Computed values

Formula; Symmetry; System; Theory; Remark; Mean atomic volume [A^3/atom]; expt.
LaNaO6Zr2; I-42m, tetragonal; under 4 GPa pressure; PET-OMAD-S (machine-learned potential); -; 13; -
Ag2AuPd3; Amm2, orthorhombic; -; LDA; -; 15; -
lonsdaleite Ge; -; -2% (0001) biaxial strain; PBE; -; 23; unstrained Ge (Fd-3m): volume = 22.63 Å³/atom (diffraction)
Cu3KMnS4; P-43m, cubic; +0.75% (001) biaxial strain; PBEsol; -; 20; -
Ga2NTe; R-3m, rhombohedral; -; PET-OMat-S (machine-learned potential); -; 18; -
Ni; P63/mmc; started as P63/mmc; PET-OMat-S (machine-learned potential); -; 11; Ni (Fm-3m): volume = 10.94 Å³/atom (293 K, diffraction)
NiAs-type NiTe; -; +0.5% (0001) biaxial strain; PW91; -; 19; unstrained NiTe (P63/mmc): volume = 18.15 Å³/atom (diffraction)
ordered NiHf0.5Ti0.5O3; R3, rhombohedral; -; PET-OMat-S (machine-learned potential); -; 11; -
cubic perovskite O3PbTi; -; optimization started from an orthorhombic Pmmm cell; r2SCAN; -; 12; O3PbTi (P4mm): volume = 12.63 Å³/atom (diffraction)
C3Ta2Zr; C2/m, monoclinic; -; MACE-MPA-0 (machine-learned potential); -; 12; -
CrCsP2Te7; C2, monoclinic; under uniaxial strain of +2% in the [100] direction; PBE; -; 40; -
ordered Ga0.5Al0.5Sb; P-4m2, tetragonal; -; PET-OMat-S+D3(BJ) (machine-learned potential); -; 29; -
GeIrNiSi; Pm, monoclinic; -0.75% (001) biaxial strain; PBEsol; -; 14; -
Al2Ga2La; P-3m1, trigonal; -; PBE+D3(BJ); -; 22; -
Cd3Mg4O7; R-3m, rhombohedral; -; r2SCAN; -; 11; -
MoO8V3; C2/m, monoclinic; +0.75% (001) biaxial strain; PBEsol; -; 10; -
CoFePd; Pmm2, orthorhombic; -; SevenNet-l3i5 (machine-learned potential); doubtful: it relaxed to a cell whose proportions differ from the given one's by over 8%; 13; -
MoSSe; P-3m1, trigonal; -; GFN1-xTB (tight binding); doubtful: it relaxed to a cell whose proportions differ from the given one's by over 8%; 19; -
Rb2PbO3; Cmcm; +0.8% uniaxial strain along [100]; PBEsol; -; 20; unstrained Rb2PbO3 (Cmc21): volume = 20.34 Å³/atom (diffraction)
NdVO3; Pm-3m; at 4.5 GPa; PBEsol; -; 11; NdVO3 (Pm-3m) at ambient pressure: volume = 11.77 Å³/atom (diffraction)
AlFHfN2; P-6m2, hexagonal; -; PBE; -; 12; -
ordered Mg0.5Zn0.5TiO3; Cm, monoclinic; -; rigid-ion Morse (force field); doubtful: it relaxed to a cell whose proportions differ from the given one's by over 8%; 11; -
MgO4SiZn; Imma, orthorhombic; under uniaxial strain of -1.2% in the [010] direction; PBEsol; -; 10; -
vacancy-ordered double perovskite K2PtBr6; Fm-3m; -; PBEsol; -; 29; volume = 30.80 Å³/atom (diffraction)
CN3Ta2W2; Imm2, orthorhombic; under uniaxial strain of +2.4% in the [100] direction; PBEsol; -; 11; -
rutile CrO2; P42/mnm, tetragonal; initial structure: rutile; PBEsol; -; 9; volume = 9.50 Å³/atom (diffraction)
RuS3Sr; Pm-3m, cubic; -; PBE; -; 21; -
ilmenite BiNaO3; R-3, rhombohedral; -; r2SCAN; -; 14; volume = 14.30 Å³/atom (diffraction)
Mn3Pt2W3; P-6m2, hexagonal; -1.5% (11-20) biaxial strain; PET-OMat-S (machine-learned potential); -; 14; -
MgCd2SeTe2; Cm; -; PBEsol; -; 32; -
14H-CSi; P3m1, trigonal; +2% (0001) biaxial strain; Tersoff (force field); -; 10; unstrained CSi (P3m1): volume = 10.35 Å³/atom (diffraction)
KCrS2; R-3m; -; MACE-MPA-0 (machine-learned potential); -; 21; volume = 19.99 Å³/atom (diffraction)